Computed values

PaCoAl [#189] by DFT (r2SCAN) → mean atomic volume 17 Å³ per atom
Y6PtBi2 [P-62m] by r2SCAN+rVV10 → mean atomic volume 28 Å³ per atom
Zr$_{4}$Mn$_{2}$In$_{5}$ [#10] by DFT (r2SCAN) → mean atomic volume 21 Å³ per atom
Ba$_{3}$NbV$_{2}$O$_{9}$ [#8] by r2SCAN+U → mean atomic volume 13 Å³ per atom
KAm$_{2}$Cl$_{8}$ [#2] by r2SCAN+rVV10 → mean atomic volume 29 Å³ per atom
C$_{12}$H$_{14}$BiBr$_{5}$N$_{2}$ [#14] by r2SCAN+rVV10 → mean atomic volume 14 Å³ per atom; vs expt.: volume 14.25 Å³/atom (293 K, diffraction)
La$_{4}$Ir$_{2}$Au [#166] by r2SCAN+rVV10 → mean atomic volume 30 Å³ per atom
Zr$_{2}$Te$_{3}$ [#11] by r2SCAN+rVV10 → mean atomic volume 29 Å³ per atom
Sr$_{3}$Fe$_{2}$TcO$_{9}$ [#12] by r2SCAN+U → mean atomic volume 12 Å³ per atom
Cu$_{2}$GeTe$_{2}$Se [#44] by r2SCAN+rVV10 → mean atomic volume 25 Å³ per atom
Cr$_{2}$NiPd$_{6}$ [#69] by DFT (r2SCAN) → mean atomic volume 14 Å³ per atom
MnS5F [P1] by r2SCAN+rVV10 → mean atomic volume 21 Å³ per atom
TiNbZn$_{2}$ [#123] by DFT (r2SCAN) → mean atomic volume 15 Å³ per atom
Sc$_{2}$RuGa$_{8}$ [#123] by DFT (r2SCAN) → mean atomic volume 17 Å³ per atom
Tb$_{7}$RuI$_{12}$ [#148] by r2SCAN+rVV10 → mean atomic volume 37 Å³ per atom
Y$_{6}$BiS$_{4}$ [#63] by DFT (r2SCAN) → mean atomic volume 24 Å³ per atom
BaAg$_{3}$Te$_{3}$ [#176] by r2SCAN+rVV10 → mean atomic volume 32 Å³ per atom
(S8)3(AsBr3) [R3m] by r2SCAN+rVV10 → mean atomic volume 26 Å³ per atom
Cr$_{2}$TaSe$_{6}$ [#12] by r2SCAN+rVV10 → mean atomic volume 22 Å³ per atom
BaMgCo2F8 [P-1] by r2SCAN+U → mean atomic volume 14 Å³ per atom
NaH$_{2}$SI [#51] by r2SCAN+rVV10 → mean atomic volume 23 Å³ per atom
Sr$_{4}$PtIn [#15] by DFT (r2SCAN) → mean atomic volume 37 Å³ per atom
UNi$_{4}$Al [#216] by DFT (r2SCAN) → mean atomic volume 13 Å³ per atom
Co$_{5}$Pt [#38] by DFT (r2SCAN) → mean atomic volume 12 Å³ per atom